Simulation summary

ScHf2B5C [Amm2] / DFT-r2SCAN / density 8.99 g/cm³ / cohesive energy 7.03 eV/atom / states at Fermi level 0.094 per eV per atom
FeAlSb2O8 [P2/m] / r2SCAN+U / energy of formation -2.04 eV/atom
K3CoF6 [P21/c] / DFT-r2SCAN / net moment 0.00 μB/atom
NaFeS2 [I-42d] / DFT-PBE / net moment 0.00 μB/atom
Tl2SiF6 [Fm-3m] / r2SCAN, of the electrons alone / refractive index 1.615 / birefringence 0.000; vs lab value: refractive index = 1.546 (powder, at 589 nm, grain immersion in white light)
Na2CaO2 [Pnma] / DFT-r2SCAN / density 2.57 g/cm³ / cohesive energy 3.97 eV/atom
NaPbF3 [Cmcm] / DFT-r2SCAN / net moment 0.00 μB/atom
Rb3Au2Br [I4/mmm] / DFT-HSE06 / calculated least direct gap 3.20 eV